With r²SCAN, we obtain for monoclinic AgAu6Nb (No. 12) (-3.6% uniaxial strain along [001]) a V/N of 17.4 Å3/atom.

Calculations on monoclinic BaCuF6Ni (No. 5) with SevenNet-0 (machine-learned potential) yield a V/N of 15.8 Å3/atom.

With TPSS, we obtain for tetragonal IrPt12Rh2 (No. 87) (at 20 GPa) a V/N of 14.2 Å3/atom.

Calculations on Zr3TiO8 (I-42m) (+0.8% biaxial strain in the (001) plane) with r²SCAN yield a V/N of 11.2 Å3/atom.

With PET-MAD-S 1.6 (machine-learned potential), we obtain for WTiSi2 (Pmn21) (-3.6% biaxial strain in the (010) plane) (remark: doubtful: it relaxed to a cell whose proportions differ from the given one's by over 8%) a V/N of 13.8 Å3/atom.

Calculations on rhombohedral tricalcium tellurate (Ca3TeO6) (No. 148) with MACE-MPA-0 (machine-learned potential) yield a V/N of 13.7 Å3/atom.

With GFN1-xTB (tight binding), we obtain for trigonal MoS5TeW2 (No. 156) (remark: doubtful: it relaxed to a cell whose proportions differ from the given one's by over 8%) a V/N of 17.4 Å3/atom.

With PBEsol, we obtain for PtHgF6 (R-3) a V/N of 14.2 Å3/atom.

Calculations on K2Ti4O9 (C2/m) (at 4 GPa) with PBEsol yield a V/N of 12.5 Å3/atom.

Calculations on MgHg4Zn2Te7 (Imm2) with PBEsol yield a V/N of 32.4 Å3/atom.

Calculations on tetragonal Fe9PdPt2 (No. 123) (-0.5% uniaxial strain along [001]) with PET-OMat-S (machine-learned potential) yield a V/N of 13.0 Å3/atom.

With PET-OMat-S (machine-learned potential), we obtain for orthorhombic Cu2InSn (No. 38) a V/N of 18.4 Å3/atom.

With HSE06, we obtain for tetragonal AuCoCuNi2 (No. 99) (remark: doubtful: the cell isn't fully relaxed) a V/N of 13.3 Å3/atom.

Calculations on monoclinic O4PdTc (No. 14) with PBEsol yield a V/N of 10.9 Å3/atom.

Measurements on unstrained SnTe (Fm-3m) find a volume of 31.11 Å³/atom (diffraction). Calculations on rocksalt stannous telluride (No. 225) (-0.8% uniaxial strain along [001]) with PET-MAD-S 1.6 (machine-learned potential) yield a V/N of 32.4 Å3/atom.

Calculations on tetragonal Cu8Li (No. 139) with SevenNet-l3i5 (machine-learned potential) yield a V/N of 11.9 Å3/atom.

With PET-OMat-S (machine-learned potential), we obtain for monoclinic MgPdRh6 (No. 12) a V/N of 14.4 Å3/atom.

Calculations on Mg2SnZnSe4 (C2/m) with WC yield a V/N of 21.9 Å3/atom.

Calculations on hexagonal LiSb3Sr2Zn2 (No. 194) (at 0.5 GPa) with PBEsol yield a V/N of 26.4 Å3/atom.

Calculations on CoCuAl2 (P4/mmm) with PET-OMat-S (machine-learned potential) yield a V/N of 12.4 Å3/atom.

With PET-OMat-S (machine-learned potential), we obtain for trigonal Au5Cu4Ge2Sb (No. 156) a V/N of 17.1 Å3/atom.

Calculations on trigonal Au3Cu2 (No. 164) with r²SCAN yield a V/N of 16.4 Å3/atom.

With PBEsol, we obtain for monoclinic As5Ga6P (No. 5) (+1% uniaxial strain along [100]) a V/N of 22.3 Å3/atom.

With r²SCAN, we obtain for orthorhombic CuNiP2Sr (No. 22) (F222 order) a V/N of 15.8 Å3/atom.

Calculations on cubic LuRuZn4 (No. 216) with OFR2 yield a V/N of 14.7 Å3/atom.

Calculations on Al7PSb6 (I-4m2) (+1.5% uniaxial strain along [100]) with HSE06 yield a V/N of 28.1 Å3/atom.

Calculations on orthorhombic CdF8Mg3 (No. 65) (+1.5% biaxial strain in the (100) plane) with PET-OMat-S (machine-learned potential) yield a V/N of 12.8 Å3/atom.

With r²SCAN, we obtain for Hg4ZnSeTe4 (R3m) a V/N of 32.9 Å3/atom.

Calculations on cubic Cr2Ir (No. 227) (+0.5% biaxial strain in the (001) plane) with HSE06 yield a V/N of 12.0 Å3/atom.

With LDA, we obtain for orthorhombic AlCoMoRu (No. 47) a V/N of 12.9 Å3/atom.

With PBEsol, we obtain for rhombohedral Cd4HgS5 (No. 166) a V/N of 19.9 Å3/atom.

Calculations on monoclinic BiSbSeTe2 (No. 5) (at 3 GPa) with optB88-vdW yield a V/N of 30.8 Å3/atom.